When TaSi2C3 (space group P3m1) is calculated with PET-OMat-S (machine-learned potential), the C44 is 36.48 GPa.
When alpha-titanium(III) oxide (+1% uniaxial strain along [11-20]) is calculated with GFN1-xTB (tight binding), the mean atomic volume is 9.5 Å^3/atom. When unstrained Ti2O3 (R-3c) is measured, the volume is 10.53 Å³/atom (diffraction).
When orthorhombic Cd4ZnSe5 (space group Imm2, orthorhombic) is calculated with r2SCAN, the electron band mass is 0.10 m0.
We ran PBE on CuPt-ordered InGaAs2 (space group R3m, rhombohedral) (remark: doubtful) and found that its Debye temperature ΘD from the average sound velocity is 265.1 K.